Simulation summary

compound & symmetry & case & theory & remark & result & expt. \\
\hline
MnSiN$_{2}$ & Pna2$_{1}$, #33 & In at the Si position, 1 in 8 & DFT (r2SCAN) & - & theoretical widest gap in the density of states around E$_{F}$ 2.138 eV; theoretical energy gap between occupied and unoccupied states 0.000 eV & undoped MnSiN2 (Pna21): band gap 3.5 eV (powder, diffuse reflectance) \\
ordered Na$_{0.5}$Li$_{0.5}$NbO$_{3}$ & R3, #146 & neutral vacancy on the O sublattice (3-fold site), 40-atom cell, from the pure elements & MACE-MPA-0 (machine-learned potential) & - & defect formation enthalpy ΔH$_{f}$ 4.42 eV & - \\
SnSi2C3 & Imm2 & neutral C vacancy (4-fold site), 30-atom cell, from the pure elements & rev-vdW-DF2 & doubtful: it includes the strain energy of another functional's geometry & defect formation enthalpy ΔH$_{f}$ 1.77 eV & - \\
Mo2SSe2Te & P21/m & sheet, 2 layers & r2SCAN+D3(BJ) & - & conduction band minimum below the vacuum level 4.13 eV & - \\
FeCo$_{3}$ & - & (001)-cut slab, about 8 Å thick ({111} on the underlying cubic axes), with Mn for the outermost Fe & DFT-PBE & - & theoretical E$_{g}$ 0.00 eV & - \\
ordered Mo$_{0.5}$W$_{0.5}$S$_{1.5}$Se$_{0.5}$ & P3m1, #156 & neutral vacancy on the S sublattice (site 4 of 6), 36-atom cell & PBE+D3(BJ) & - & mean outward displacement of first-shell atoms from the defect site -0.004 Å; largest displacement of a host atom 0.067 Å & - \\
Zn2PBr & R3m & sheet, 2 layers & PBE+D3(BJ) & doubtful & ionization energy 4.06 eV & - \\
ordered Ta$_{0.5}$Nb$_{0.5}$WS$_{4}$ & - & two-dimensional structure & DFT-PBE & - & work function φ 5.86 eV & - \\
α-Ta$_{2}$C(11-20) surface & - & 6.2 Å film & DFT-PBE & - & density of electronic states g(E) within roughly 0.2 eV on either side of the Fermi level 0.942 states/eV per atom & - \\
alpha-quartz SiO$_{2}$ & P3$_{1}$21, #152 & - & DFT-PBE & - & mass per unit volume 2.487 g/cm3; mean NN distance 1.626 Å; a 5.021 Å; lattice parameter c 5.510 Å; average distance between Si and its 4 nearest neighbours 1.628 Å & density 2.65 g/cm³ (α-quartz (low quartz)), a = 4.913, c = 5.405 Å (low quartz (α quartz)) \\
cubic KBH$_{4}$(110) surface & F-43m, #216 & 4.7 Å film & PET-MAD-S 1.6 (machine-learned potential) & - & surface energy γ 0.27 J/m^2 & - \\
HgTi$_{3}$ & Pm-3m, #221 & - & DFT-PBEsol & - & density of electronic states g(E) within roughly 0.4 eV on either side of the Fermi level 1.295 states/eV per atom & - \\